Simulation summary

r²SCAN+rVV10 gives TiMoInC (space group P6_3mc, no. 186) an average volume per atom of 14.5 Å3/atom.
SCAN+rVV10 gives AgCuBi (space group I4/mmm, no. 139) (+2.4% uniaxial strain parallel to [100]) an average volume per atom of 19.7 Å3/atom.
DFT-LDA gives CdMg3Te4 (space group Pmm2) an average volume per atom of 32.3 Å3/atom.
DFT (r2SCAN) gives Mg2Pb2P3As (space group C2, no. 5) an average volume per atom of 27.1 Å3/atom.
PET-OMat-S (machine-learned potential) predicts that Cs2NaTiCl6 (space group Fm-3m, no. 225) (3 GPa) has an average volume per atom of 26.3 Å3/atom.
DFT (PBEsol) gives RuNiPtGa (space group F-43m) an average volume per atom of 13.4 Å3/atom.
Experimentally, unstrained Cu2ZnSnS4 (I-4) has a volume of 20.02 Å³/atom (293 K, diffraction). DFT-LDA predicts that stannite Cu2ZnSnS4 (+2.25% uniaxial strain parallel to [110]) has an average volume per atom of 19.3 Å3/atom.
DFT (r2SCAN) gives TiNbMo14 (space group Cmmm, no. 65) (-1.5% uniaxial strain parallel to [001]) an average volume per atom of 15.7 Å3/atom.